Computed values

tetragonal ordered Mg$_{0.4}$Cd$_{0.6}$Te [I$\bar{4}$m2, tetragonal], under uniaxial strain of +2.4% in the [100] direction, other dimensions fixed by DFT (r2SCAN) -> calculated bandgap energy 1.67 eV [measured: Mg0.4Cd0.6Te (alloy, F-43m): band gap = 2.35 eV (film, 5 K)]
Ag2HgO4 [I41/a] by GW (G₀W₀@r2SCAN) -> calculated bandgap energy 1.56 eV
C15 TaV$_{2}$ [Fd$\bar{3}$m, cubic], under uniaxial strain of -3% in the [110] direction, other dimensions fixed by hybrid DFT (HSE06) -> calculated bandgap energy 0.00 eV [measured: unstrained TaV2 (C-15, Fd-3m): band gap = 0 eV (a metal, no gap)]
tetragonal Zr$_{2}$NbAg [P4/mmm, tetragonal] by LDA+SOC -> calculated bandgap energy 0.00 eV
rhombohedral PbP$_{2}$Te$_{4}$ [R$\bar{3}$m, rhombohedral], at the lattice parameters of PbAs$_{2}$Te$_{4}$ by sX-LDA -> calculated bandgap energy 0.40 eV
AgInP2Se5S [P1] by HSE06+D3 -> calculated bandgap energy 1.70 eV
tetragonal TiTa$_{2}$Ru$_{5}$Al$_{2}$ [P4/mmm, tetragonal] by hybrid DFT (HSE06) -> calculated bandgap energy 0.00 eV
trigonal ordered ScIn$_{0.5}$Ga$_{0.5}$O$_{3}$ [P$\bar{3}$m1, trigonal], uniaxial strain ε = -2% along [0001] by hybrid DFT (HSE06) -> calculated bandgap energy 3.75 eV